Computed values

compound & symmetry & case & measured & method & remark & result \\
\hline
NaLi2CoF6 & R3 & - & - & BEEF-vdW & - & computed widest DOS gap near the Fermi level EF 1.476 eV; computed HOMO-LUMO gap 0.000 eV \\
Na2PbMnCl6 & R3 & Br substituting for Cl (site 1 of 2), 1 in 24 & - & r2SCAN+rVV10 & - & computed widest DOS gap near the Fermi level EF 3.241 eV; computed HOMO-LUMO gap 3.241 eV \\
BaTiV2O8 & C2/m & neutral V-on-Ti antisite, 48-atom cell & - & GGA-PBEsol & - & computed widest DOS gap near the Fermi level EF 1.899 eV; computed HOMO-LUMO gap 0.000 eV \\
CdHg2Zn2Te5 & Cm & V(Te)^{0} center (site 4 of 5), calculated in a cell of 30 atoms & - & HISS & - & computed widest DOS gap near the Fermi level EF 0.926 eV; computed HOMO-LUMO gap 0.926 eV \\
Zn3Al2Sn3N8 & P-4 & - & - & MGGAC & - & computed widest DOS gap near the Fermi level EF 1.196 eV; computed HOMO-LUMO gap 1.196 eV \\
Fr2AsCl5 & I4mm & V(Cl)^{0} center (site 1 of 2), calculated in a cell of 32 atoms & - & HISS & - & computed widest DOS gap near the Fermi level EF 2.945 eV; computed HOMO-LUMO gap 2.945 eV; total magnetization of the cell 1 Bohr magnetons; largest atomic spin magnetic moment 0.515 Bohr magnetons \\
KBa2O6I & R-3 & F(i)^{0} center, calculated in a cell of 30 atoms & - & HSE06 & doubtful & computed widest DOS gap near the Fermi level EF 2.640 eV \\
BaCaCdSb2 & Cmc21 & neutral Cd interstitial, 30-atom cell & - & HSE06 & - & computed widest DOS gap near the Fermi level EF 0.340 eV; computed HOMO-LUMO gap 0.340 eV \\
FrKAg2Te2 & P-3m1 & - & - & SCAN & - & computed widest DOS gap near the Fermi level EF 0.606 eV; computed HOMO-LUMO gap 0.606 eV \\
Cs3Li3As2 & R-3m & - & - & HSE06 & - & computed widest DOS gap near the Fermi level EF 1.778 eV; computed HOMO-LUMO gap 1.778 eV \\
Mg2Cd2ZnTe5 & Cm & Se substituting for Te (site 1 of 5), 1 in 15 & - & HSE06 & - & computed widest DOS gap near the Fermi level EF 1.953 eV; computed HOMO-LUMO gap 1.953 eV \\
InGa7Te3Se5 & P3m1 & Al(Ga) center (site 3 of 7), 1 out of 21 & - & HSE06+D3(BJ) & - & computed widest DOS gap near the Fermi level EF 1.120 eV; computed HOMO-LUMO gap 1.120 eV \\
Mg2V2O7 & C2/m & v(O)^{0} center (4-fold site), calculated in a cell of 33 atoms & - & GGA-PBEsol & doubtful & computed widest DOS gap near the Fermi level EF 2.430 eV \\
H6NC2OCl & P21/m & Si(N) center, 1 out of 4 & - & DD-r2SCANH & doubtful & computed widest DOS gap near the Fermi level EF 4.921 eV \\
delafossite ScCuO2 & R-3m & Cd substituting for Cu, 1 in 7 & undoped ScCuO2 (3-layer polytype, R-3m): optical gap = 3.88 eV (powder, UV-vis absorption spectra) & DSH & doubtful: a missing or small moment may come from starting with too little spin, or none & computed widest DOS gap near the Fermi level EF 2.118 eV; total magnetization of the cell 0.000 Bohr magnetons; largest atomic spin magnetic moment 0.000 Bohr magnetons \\
Na2AgAsS4 & I-4 & Na(Ag)^{0} center, calculated in a cell of 32 atoms & - & r²SCAN & - & computed widest DOS gap near the Fermi level EF 1.481 eV; computed HOMO-LUMO gap 1.481 eV \\
Mg5Zn3O8 & P2/m & V(Mg)^{0} center (site 2 of 3), calculated in a cell of 32 atoms & - & B1WC & - & computed widest DOS gap near the Fermi level EF 3.583 eV; total magnetization of the cell 2 Bohr magnetons; largest atomic spin magnetic moment 0.230 Bohr magnetons \\
Ga5Al3N7P & Cm & Mn(Al) center (site 2 of 3), 1 out of 6 & - & DD-PBE0 & doubtful: the moment doesn't fit the electron count, so bands are partly filled on this k-mesh & computed widest DOS gap near the Fermi level EF 0.976 eV; computed HOMO-LUMO gap 0.000 eV; total magnetization of the cell 5 Bohr magnetons; largest atomic spin magnetic moment 4.350 Bohr magnetons \\
CuRhF6 & P-31c & O(F) center, with 2.78% oxygen & - & HSE06 & doubtful: the cell isn't fully relaxed & computed widest DOS gap near the Fermi level EF 1.044 eV; computed HOMO-LUMO gap 1.044 eV; total magnetization of the cell 13 Bohr magnetons; largest atomic spin magnetic moment 1.226 Bohr magnetons \\
Na2Ga2GeSe6 & Fdd2 & V(Na)^{0} center, calculated in a cell of 44 atoms & - & GGA-PBEsol & - & computed widest DOS gap near the Fermi level EF 1.287 eV; computed HOMO-LUMO gap 0.345 eV \\
Cd4HgZnTe6 & Cm & - & - & HSEsol & - & computed widest DOS gap near the Fermi level EF 1.156 eV; computed HOMO-LUMO gap 1.156 eV \\
CrAl & Fd-3m & Cr(Al)^{0} center, calculated in a cell of 32 atoms & - & optB88-vdW & doubtful & computed widest DOS gap near the Fermi level EF 0.361 eV; computed HOMO-LUMO gap 0.361 eV \\
Ca2VO3 & C2/m & neutral Ca vacancy, 48-atom cell & - & r2SCAN+D3(BJ)-ATM & - & computed widest DOS gap near the Fermi level EF 1.498 eV; computed HOMO-LUMO gap 0.016 eV \\
Ba2NH & R3m & C(N) center, 1 out of 7 & - & BLYP & doubtful & computed widest DOS gap near the Fermi level EF 0.824 eV \\